Simulation summary

When ordered Ta0.5Nb0.5As2 (space group #8) (+1.5% [001] uniaxial strain) is calculated with HISS+SOC (remark: doubtful: the gap is so narrow that the bands may be crossed or inverted), the calculated E_g^dir is 0.340 eV.
We ran TASK on alpha-PbO2-type SnO2 (space group Pbcn) (+1.6% biaxial strain in the (001) plane) and found that its calculated E_g^dir is 2.801 eV. As measured, SnO2 (Pbcn) has a band gap of 3.74 eV (film, optical transmission).
We ran r²SCAN on orthorhombic BeSiN2 (space group Pna21) (-0.8% biaxial strain in the (001) plane) and found that its calculated E_g^dir is 5.930 eV.
When Ge4S2SeTe (space group C2/m) (on the lattice of Sn4S2SeTe) is calculated with r²SCAN, the calculated E_g^dir is 0.339 eV.
When MoSSe (space group #8) (+2.25% (100) biaxial strain) is calculated with GW (G0W0 from r²SCAN), the calculated E_g^dir is 1.635 eV.
When ordered In0.6Ga0.4P0.8Sb0.2 (space group #8) (+0.75% [100]/[010] shear strain) is calculated with r²SCANh, the calculated E_g^dir is 1.338 eV, the strain-induced change in total energy is 0.134 meV/atom and the tangential stress is 0.230 GPa.
When ordered CdS0.2Te0.8 (space group #160) (lattice parameters set to Hg5STe4 values) is calculated with r²SCAN+D4, the calculated E_g^dir is 0.717 eV.
When ordered BaZn1.5Cd0.5O3 (space group #5) is calculated with evGW0@r²SCAN, the calculated E_g^dir is 2.807 eV.
When Ba2TiPdO6 (space group #225) is calculated with HSE, the calculated E_g^dir is 1.988 eV.
When InGa2Al3P6 (space group #156) is calculated with r²SCAN+D3(BJ)-ATM, the calculated E_g^dir is 1.554 eV.
When InGa3AlAs5 (space group R3m) is calculated with HSE, the calculated E_g^dir is 0.921 eV.
We ran HSE on Hg3S2Se (space group P31m) (on the lattice of Cd3S2Se) and found that its calculated E_g^dir is 0.285 eV.
We ran mTASK on ceria (CeO2) (space group Fm-3m) and found that its calculated E_g^dir is 2.607 eV. Experiment gives it a smallest direct gap of 3.27 eV (cubic fluorite, powder, UV-vis absorption).
When RbLiS (space group #187) (lattice parameters set to RbLiSe values) is calculated with HSE, the calculated E_g^dir is 3.250 eV.
When YTaO4 (space group #119) (lattice parameters set to ScTaO4 values) is calculated with SCAN, the calculated E_g^dir is 3.609 eV. As measured, unstrained YTaO4 (C2/c) has a band gap of 5.0 eV (transmittance).
When LaScIn2N4 (space group #12) (lattice parameters set to YScIn2N4 values) is calculated with r²SCAN+D3(BJ)-ATM, the calculated E_g^dir is 2.073 eV.